Calculated properties

Crystal  Symmetry  Case  measured  Theory  Remark  Volume [Å³ per atom]
Ca₂CuLa  P4mm, no. 99  -  -  mBEEF  -  33.0
BaRb₂Sn₂Te₄  C2/m, no. 12  -  -  DFT-r2SCAN  -  40.6
chalcopyrite MgP₂Si  -  ε_[110] = -1%, uniaxial  unstrained MgP2Si (I-42d): volume 20.65 Å³/atom (diffraction)  AM05  -  21.0
ordered Si₀.₅Ge₀.₅  Fmmm, no. 69  -  -  Tersoff (force field)  doubtful: it relaxed to a cell whose proportions differ from the given one's by over 8%  22.6
CaCl₆CsSb  P312, no. 149  -  -  PET-OMat-S (machine-learned potential)  -  37.9
Rb2CsKAg4S4  C2/m  +2% biaxial strain in the (100) plane  -  HISS  -  28.1
Ba2HgCu  R3m  -  -  DFT-r2SCAN  -  40.7
zincblende MgSe  -  -  -  DFT-r2SCAN  -  26.2